Task: estimate the r2SCAN meta-GGA result for beta-N4Sn3.
Answer: CBM effective mass 0.11 m_e

Q: What does DFT (PBEsol) give for rutile O2W (110) (P4_2/mnm) (film thickness 10.5 Å)?
A: The surface energy is 1.88 J/m^2.

Q: What does rVV10 give for a neutral O interstitial in TaWSSe3 (P3m1) (24-atom cell) (remark: doubtful: the average over energy may be far from the value at the Fermi level itself, and can even change the other way)?
A: The density of states within about 0.4 eV of the Fermi energy is 0.239 states/eV per atom.

Q: What does DFT (PBE) give for Ni5Cu (Cm)?
A: The ΔEf is 0.04 eV per atom.

Task: estimate the DFT (PBE) result for the point defect V_In^{0} in monoclinic AlInO3 (C2/m) (calculated in a cell of 30 atoms).
Answer: calculated maximum bandgap in the neighbourhood of the Fermi energy 2.476 eV and calculated HOMO-LUMO gap 0.019 eV

Q: What does DFT-LDA give for a 2D slab of monoclinic HfSe4Sn (P2/m) (1L nanosheet)?
A: The density of states within about 0.2 eV of the Fermi energy is 0.207 states/eV per atom.

Q: What does PET-OMAD-S+D3(BJ) (machine-learned potential) give for monoclinic MoS2Te2W (Cm)?
A: The ΔEf is -0.57 eV per atom.

Task: estimate the r2SCAN meta-GGA result for rhombohedral Bi2GaIn (11-20) (R-3m) (film thickness 8.5 Å) (remark: doubtful).
Answer: density of states within about 0.2 eV of the Fermi energy 0.486 states/eV per atom

Q: What does DFT (PBEsol) give for pyrophanite (MnO3Ti)?
A: The unit-cell edge length a is 5.077 Å and the unit-cell parameter c is 14.09 Å.
Experimentally, it has a = 5.155, c = 14.18 Å (pyrophanite, ilmenite type, 298 K, X-ray diffraction).

Q: What does DFT-LDA give for rutile O2Ti (101) (film thickness 7.4 Å)?
A: The valence band maximum below the vacuum level is 6.81 eV.
As measured, O2Ti (P42/mnm) has an ionisation energy of 8 eV ((110) face).

Q: What does DFT (PBE) give for a neutral Si vacancy in GeSiS4 (I-4) (30-atom cell)?
A: The average outward displacement of the defect's nearest neighbors is -0.533 Å and the greatest distance moved by any host atom is 0.934 Å.

Task: estimate the HSE06@PBE result for a 2D slab of monoclinic MoO6W (Pm) (2 monolayers) (remark: doubtful).
Answer: valence band maximum below the vacuum level 8.77 eV